DFT results

crystal  symmetry  experimental value  theory  cell volume per atom [Å³/atom]
BeCdZn₂S₂Te₂  Pm  -  DFT (PBEsol)  23.4
TaNbO4F2  Imm2  -  hybrid DFT (HSE06)  15.1
strontium lanthanum iridium silicide (SrLa₂Ir₆Si₆)  Fmmm  -  DFT (r2SCAN)  17.7
Pb₂Cd₂PAs₃  C2  -  DFT (PBEsol)  28.7
ordered Na₀.₆₂₅Li₀.₃₇₅  Im-3m  -  DFT (r2SCAN)  31.6
antifluorite dimagnesium germanide  Fm-3m  -  DFT (PBEsol)  21.5
ScCuO2  Cmcm  ScCuO2 (P63/mmc): volume 12.77 Å³/atom (50 K, diffraction)  DFT (PBEsol)  12.5
Cs₃HSe₂O₈ phase III  -  Cs3HSe2O8 (P21/m): volume 18.88 Å³/atom (diffraction)  hybrid DFT (HSE06)  20.6
SnAl₂GaRhSc₃Ge  Pm  -  DFT (PBEsol)  17.9
Ti3Ge  Cmcm  -  DFT (PBEsol)  15.5
orthorhombic CaGe₂O₅  -  CaGe2O5 (P1): volume 11.28 Å³/atom (diffraction)  SevenNet-0 (machine-learned potential)  11.3
CsCu3SSe  Cm  -  PET-OMAD-S (machine-learned potential)  27.3
ScTaS4  P2/m  -  r2SCAN+D3(BJ)  21.1
gold copper silicide (AuCuSi)  F-43m  -  vdW-DF3-opt1  15.8
strontium copper indium selenide (SrCuInSe₃)  Cmcm  -  DFT (PBEsol)  22.8
orthorhombic silver selenogallate  -  AgGaSe2 (I-42d): volume 24.42 Å³/atom (diffraction)  DFT (r2SCAN)  25.0
intermetallic YAu₂Ga₂  P4/nmm  -  DFT (r2SCAN)  19.6
HfTi3Ru2  Amm2  -  DFT (PBEsol)  15.6
indium(II) sulfide (InS)  C2/m  InS (Pnnm): volume 23.29 Å³/atom (diffraction)  r2SCAN+D3(BJ)  26.5
intermetallic Ni₂CuAl₄  R-3m  -  MACE-MPA-0 (machine-learned potential)  13.5
lead cadmium telluride (Pb₄CdTe₅)  Immm  -  hybrid DFT (HSE06)  33.3
calcium niobium nitride (Ca₂NbN₃)  C2/c  -  DFT (r2SCAN)  15.4
BaSrCu3O5  Amm2  -  SevenNet-0 (machine-learned potential)  14.6
Zn3Cd3S2SeTe3  Cm  -  PET-OMat-S (machine-learned potential)  28.3